Sr4Sn3Si [Pmm2]
functional: r²SCAN
cell parameter a: 4.429 Å
unit cell dimension b: 5.034 Å
lattice parameter c: 11.90 Å
ρ: 4.599 g cm⁻³
mean nearest-neighbour distance: 3.126 Å
minimum distance from Si to its nearest neighbors: 2.781 Å

Al5 As4 Ga1 Sb2 [P3m1, #156]
functional: HSE06
cell parameter a: 4.118 Å
lattice parameter c: 20.38 Å
ρ: 4.149 g cm⁻³
mean nearest-neighbour distance: 2.504 Å
minimum distance from Sb to its nearest neighbors: 2.589 Å
maximum first-shell Sb–neighbour separation r_max: 2.666 Å

HfVSnS6 [Cm]
functional: rev-vdW-DF2
cell parameter a: 13.08 Å
unit cell dimension b: 3.522 Å
lattice parameter c: 8.394 Å
ρ: 4.785 g cm⁻³
mean nearest-neighbour distance: 2.452 Å
interaxial angle β in the conventional cell: 104.1 °

ScTiNO2 [Imma]
functional: HSE06
cell parameter a: 5.311 Å
unit cell dimension b: 7.613 Å
lattice parameter c: 5.232 Å
ρ: 4.358 g cm⁻³
mean nearest-neighbour distance: 1.989 Å

Ag1 O6 Sr2 W1 [C2/m, #12], ε_[001] = +3.6%, uniaxial
functional: r²SCAN
cell parameter a: 10.27 Å
unit cell dimension b: 5.529 Å
lattice parameter c: 5.852 Å
ρ: 6.728 g cm⁻³
mean nearest-neighbour distance: 2.064 Å
minimum distance from Sr to its nearest neighbors: 2.485 Å

C8H6N2O2S4 [P-1, #2]
functional: HSE06+D3
cell parameter a: 4.817 Å
unit cell dimension b: 5.550 Å
lattice parameter c: 10.78 Å
ρ: 1.719 g cm⁻³
mean nearest-neighbour distance: 1.292 Å
minimum distance from N to its nearest neighbors: 1.363 Å
experimental value: a = 4.733, b = 5.627, c = 10.879 Å (single crystal, 298 K, single-crystal X-ray diffraction, on the paper's own axes)

Hf1 Mo2 Si4 Zr3 [Amm2, #38]
functional: r²SCAN
cell parameter a: 3.786 Å
unit cell dimension b: 9.479 Å
lattice parameter c: 9.468 Å
ρ: 7.394 g cm⁻³
mean nearest-neighbour distance: 2.556 Å
minimum distance from Si to its nearest neighbors: 2.406 Å

Al2 Ba1 O6 Zr1 [P2_1/c, #14], 2.5 GPa
functional: r²SCAN
cell parameter a: 5.475 Å
unit cell dimension b: 5.169 Å
lattice parameter c: 10.50 Å
ρ: 4.688 g cm⁻³
mean nearest-neighbour distance: 1.861 Å

As1 In2 Sb1 [P-6m2, #187], 3 GPa
functional: r²SCAN
cell parameter a: 4.032 Å
lattice parameter c: 21.11 Å
ρ: 7.144 g cm⁻³
mean nearest-neighbour distance: 2.880 Å
minimum distance from As to its nearest neighbors: 2.799 Å
maximum first-shell As–neighbour separation r_max: 2.885 Å

B1 N1 Ti2 [Cmcm, #63], ε_[010] = -1.5%, uniaxial
functional: r²SCAN
cell parameter a: 3.158 Å
unit cell dimension b: 16.87 Å
lattice parameter c: 3.019 Å
ρ: 4.978 g cm⁻³
mean nearest-neighbour distance: 1.946 Å
minimum distance from Ti to its nearest neighbors: 1.984 Å

Pb1 Pd5 Sn1 [P4/mmm, #123], ε_[001] = +0.5%, uniaxial
functional: r²SCAN
cell parameter a: 4.042 Å
lattice parameter c: 7.689 Å
ρ: 11.34 g cm⁻³
mean nearest-neighbour distance: 2.784 Å
minimum distance from Pb to its nearest neighbors: 2.776 Å
maximum first-shell Pb–neighbour separation r_max: 2.776 Å

La2 Na1 O6 Ta1 [P2_1/c, #14]
functional: r²SCAN
cell parameter a: 5.691 Å
unit cell dimension b: 5.971 Å
lattice parameter c: 9.878 Å
ρ: 6.920 g cm⁻³
mean nearest-neighbour distance: 2.102 Å
interaxial angle β in the conventional cell: 124.3 °

Mo2 Te8 Ti1 W1 [Imm2, #44], ε_[010] = +2.4%, uniaxial
functional: r²SCAN+rVV10
cell parameter a: 3.574 Å
unit cell dimension b: 28.74 Å
lattice parameter c: 6.229 Å
ρ: 7.497 g cm⁻³
mean nearest-neighbour distance: 2.734 Å
minimum distance from Mo to its nearest neighbors: 2.731 Å

ditantalum pentoxide [C2/m, #12]
functional: HSE06
cell parameter a: 8.615 Å
unit cell dimension b: 6.675 Å
lattice parameter c: 5.888 Å
ρ: 5.809 g cm⁻³
mean nearest-neighbour distance: 1.870 Å
interaxial angle β in the conventional cell: 131.7 °
experimental value: Ta2O5 (phase not stated): density = 8.2 g/cm³ (printed as specific gravity)

tungsten(IV) sulfide [P-6m2, #187], +1.5% (0001) biaxial strain
functional: HSE06+D3
cell parameter a: 3.190 Å
lattice parameter c: 19.31 Å
ρ: 7.256 g cm⁻³
mean nearest-neighbour distance: 2.402 Å
minimum distance from W to its nearest neighbors: 2.401 Å
maximum first-shell W–neighbour separation r_max: 2.402 Å
experimental value: unstrained WS2 (phase not stated): density = 7.5 g/cm³ (hexagonal)

Ir3AgCu4 [Cm], +1% biaxial strain in the (001) plane
functional: r²SCAN
cell parameter a: 18.43 Å
unit cell dimension b: 2.714 Å
lattice parameter c: 4.485 Å
ρ: 14.36 g cm⁻³
mean nearest-neighbour distance: 2.603 Å
minimum distance from Cu to its nearest neighbors: 2.596 Å

GeSb4S7 [P-3m1]
functional: r²SCAN+rVV10
cell parameter a: 3.875 Å
lattice parameter c: 21.67 Å
ρ: 4.621 g cm⁻³
mean nearest-neighbour distance: 2.688 Å

A15 Cr3Pt [Pm-3n, #223], 5 GPa
functional: r²SCAN
cell parameter a: 4.603 Å
ρ: 11.95 g cm⁻³
mean nearest-neighbour distance: 2.369 Å
minimum distance from Cr to its nearest neighbors: 2.302 Å
maximum first-shell Cr–neighbour separation r_max: 2.819 Å
volumetric strain: -1.685 %
experimental value: Cr3Pt (A15, Pm-3n) at ambient pressure: a = 4.706 Å

Hf6AlGaN2 [Amm2], +1.6% uniaxial strain along [001]
functional: r²SCAN
cell parameter a: 8.718 Å
unit cell dimension b: 3.301 Å
lattice parameter c: 11.46 Å
ρ: 12.03 g cm⁻³
mean nearest-neighbour distance: 2.354 Å
minimum distance from Hf to its nearest neighbors: 2.235 Å

plumbous iodide, atomically thin sheet
functional: r²SCAN
cell parameter a: 4.626 Å
mean nearest-neighbour distance: 3.256 Å
thickness between the outermost atoms: 3.726 Å
minimum distance from Pb to its nearest neighbors: 3.256 Å
maximum first-shell Pb–neighbour separation r_max: 3.256 Å

Al1 B1 N2 [P-4m2, #115], +1.5% (110) biaxial strain
functional: PBEsol
cell parameter a: 2.796 Å
lattice parameter c: 8.346 Å
ρ: 3.352 g cm⁻³
mean nearest-neighbour distance: 1.721 Å
minimum distance from N to its nearest neighbors: 1.645 Å
maximum first-shell N–neighbour separation r_max: 1.855 Å

C10H14N4O3 [P-1, #2], 2 GPa
functional: rVV10
cell parameter a: 4.529 Å
unit cell dimension b: 8.137 Å
lattice parameter c: 14.44 Å
ρ: 1.532 g cm⁻³
mean nearest-neighbour distance: 1.103 Å
minimum distance from H to its nearest neighbors: 0.975 Å

Hf1 Rh5 [Cmmm, #65]
functional: r²SCAN
cell parameter a: 3.868 Å
unit cell dimension b: 11.74 Å
lattice parameter c: 3.868 Å
ρ: 13.10 g cm⁻³
mean nearest-neighbour distance: 2.703 Å
minimum distance from Hf to its nearest neighbors: 2.735 Å

As2 S1 Se2 [R-3m, #166]
functional: r²SCAN+D3(BJ)
cell parameter a: 3.710 Å
lattice parameter c: 27.64 Å
ρ: 5.139 g cm⁻³
mean nearest-neighbour distance: 2.618 Å
minimum distance from As to its nearest neighbors: 2.599 Å
maximum first-shell As–neighbour separation r_max: 2.692 Å

alpha-quartz germanium(IV) oxide, ε_[0001] = -3%, uniaxial
functional: HSE06
cell parameter a: 5.108 Å
lattice parameter c: 5.524 Å
ρ: 4.176 g cm⁻³
mean nearest-neighbour distance: 1.734 Å
minimum distance from O to its nearest neighbors: 1.734 Å
maximum first-shell O–neighbour separation r_max: 1.739 Å
experimental value: unstrained GeO2 (alpha-quartz type, P3221): a = 4.987, c = 5.652 Å (300 K, diffraction); unstrained GeO2 (hexagonal, α-quartz type, P3121): density = 4.228 g/cm³

Mg1 Mn1 Se2 [P-4m2, #115], 6 GPa
functional: PBEsol
cell parameter a: 4.069 Å
lattice parameter c: 5.556 Å
ρ: 4.283 g cm⁻³
mean nearest-neighbour distance: 2.452 Å
minimum distance from Mg to its nearest neighbors: 2.487 Å
maximum first-shell Mg–neighbour separation r_max: 2.487 Å

Br2 H6 S1 Se1 [R3m, #160], -1% (0001) biaxial strain
functional: HSE06+D3
cell parameter a: 5.498 Å
lattice parameter c: 18.96 Å
ρ: 2.779 g cm⁻³
mean nearest-neighbour distance: 1.607 Å
minimum distance from Br to its nearest neighbors: 2.226 Å
maximum first-shell Br–neighbour separation r_max: 2.263 Å

F8 Nb1 Sc1 [Amm2, #38]
functional: PBEsol
cell parameter a: 6.950 Å
unit cell dimension b: 6.209 Å
lattice parameter c: 5.525 Å
ρ: 4.038 g cm⁻³
mean nearest-neighbour distance: 1.948 Å

CO2-III [Cmce]
functional: HSE06+D3
cell parameter a: 5.582 Å
unit cell dimension b: 4.973 Å
lattice parameter c: 6.564 Å
ρ: 1.604 g cm⁻³
mean nearest-neighbour distance: 1.162 Å
minimum distance from C to its nearest neighbors: 1.162 Å
experimental value: CO2 (solid, Pa-3): density = 1.627 g/cm³ (143 K)

CdZn4SSe4 [I-4m2]
functional: PBEsol
cell parameter a: 3.999 Å
lattice parameter c: 28.51 Å
ρ: 5.258 g cm⁻³
mean nearest-neighbour distance: 2.432 Å

Ge2 Pb1 Si5 [Pmm2, #25], ε_[001] = +2.4%, uniaxial
functional: r²SCAN
cell parameter a: 3.974 Å
unit cell dimension b: 3.971 Å
lattice parameter c: 11.67 Å
ρ: 4.445 g cm⁻³
mean nearest-neighbour distance: 2.435 Å
maximum first-shell Pb–neighbour separation r_max: 2.622 Å

Hf2 Sn1 [I4/mmm, #139], -1.5% (001) biaxial strain
functional: r²SCAN
cell parameter a: 3.608 Å
lattice parameter c: 9.816 Å
ρ: 12.36 g cm⁻³
mean nearest-neighbour distance: 3.017 Å
minimum distance from Sn to its nearest neighbors: 3.017 Å
maximum first-shell Sn–neighbour separation r_max: 3.608 Å